Simulation summary

crystal	space group	case	method	remark	result	experiment
LuOI	P4/nmm	-	PBE+D3(BJ)	-	lowest optical phonon at the zone centre (negative if imaginary) 52.20 cm⁻¹; mean electronic relative permittivity 5.090; long-wavelength refractive index (mean over directions) 2.256; birefringence (extraordinary less ordinary index) -0.218	-
Zn4GeSiO8	I-4	uniaxially strained by +1% along [110]	PBE	-	energy relative to the unstrained cell 0.445 meV/atom; uniaxial stress, positive in tension 1.179 GPa	-
alpha-CsCl	Pm-3m	+0.75% biaxial strain in the (110) plane	HSE06@PBE	-	theoretical band gap 6.23 eV	unstrained CsCl (CsCl type, Pm-3m): band gap 8.3 eV (mostly low-temperature values)
ordered CdSe0.25S0.75	Pm-3m	-	LDA	doubtful	density of states within about 0.2 eV of the Fermi level 0.110 states/eV per atom	-
HfZrTi2O8	Imm2	-	LAK	-	hole mass (harmonic mean over directions) 2.181 m_e	-
ordered Cs0.5Rb0.5Au	P4/mmm	-	PBE	-	bulk modulus 11 GPa	-
Sn4S3Se3Te2	Pm	-	PET-OMat-S (machine-learned potential)	doubtful: it includes the strain energy of another functional's geometry	formation energy -0.26 eV/atom	-
YO	F-43m	(110) biaxial strain, ε = +2%	optB88-vdW	-	theoretical band gap 0.00 eV	-
vacancy-ordered double perovskite Rb2TiCl6	-	-	r2SCAN	-	lowest optical phonon at the zone centre (negative if imaginary) 42.22 cm⁻¹	-
AuAg2Cu3	Fmm2	-	MACE-MPA-0 (machine-learned potential)	without LO-TO splitting	highest zone-center phonon frequency 243 cm-1	-
Cr2AlAs	P21	-	PBEsol	-	shortest distance from Al to its first shell of neighbours 2.459 Å; longest distance from Al to its first shell of neighbours 3.034 Å	-
Eu2Ir3Al9	Cmcm	-	PBE+U	-	lattice constant a 13.09 Å; lattice constant b 7.692 Å; lattice constant c 9.767 Å	-
ordered Hf0.25Zr0.75S2	P-4m2	-	HSE06@PBE	-	theoretical band gap 1.94 eV	-
Ba2TiNbO6	P4/mmm	(001) biaxial strain, ε = -1%	PBE	-	volume 13.4 Å³/atom	-
beta-NaFeO2-type MgSiN2	-	(010) biaxial strain, ε = +1.2%	PBEsol	-	lattice constant a 5.339 Å; lattice constant b 6.407 Å; lattice constant c 5.054 Å; density 3.089 g/cm³; mean distance to the nearest neighbour 1.832 Å; shortest distance from Si to its first shell of neighbours 1.742 Å	MgSiN2 (Pna21): a = 5.282, b = 6.459, c = 4.986 Å (293 K, powder XRD, on the paper's own axes); unstrained MgSiN2 (Pna21): density 3.12 g/cm³ (X-ray density, X-ray powder diffraction)
In2GaAlSb4	Pm	-	PBE	-	density 5.089 g/cm³; mean distance to the nearest neighbour 2.738 Å; lattice constant a 7.463 Å; lattice constant b 4.527 Å; lattice constant c 7.856 Å; β of the conventional cell 90.02 °	-